Calculated properties

Compound	Symmetry	Functional	Result	lab value
Ba1 F5 Mn1	P212121	r2SCAN+U	volume 14 Å³ per atom	volume 14.30 Å³/atom (diffraction)
Co1 In1 S3 Ti1	P21/m	r2SCAN+rVV10	calculated band gap 0.5 eV	-